B20 CoGe in P213 was studied in HSEsol (remark: doubtful: the step to a band edge, which was taken from another method's bands, may not hold here), where its calculated Eg equals 0.0 eV. In experiments on it, the band gap is 0 eV (metallic, no gap).
A two-dimensional structure of MoSSe in Cm (2-layer slab) was studied in LDA, where its calculated Eg equals 1.0 eV. When MoSSe (P3m1) is measured, the optical gap is 1.78 eV (film, 1 layer, 0 K, photoluminescence of the neutral exciton).
The (001) face of PbCl2-type CaF₂ (13.9 Å thick film) was studied in GGA-PBEsol, where its calculated Eg equals 6.6 eV. As measured, bulk CaF2 (Fm-3m) has a band gap of 12.6 eV.
The (11-20) surface of GaAlN2 in P3m1 (7.9 Å film) was studied in PBE0@PBE, where its calculated Eg equals 4.0 eV.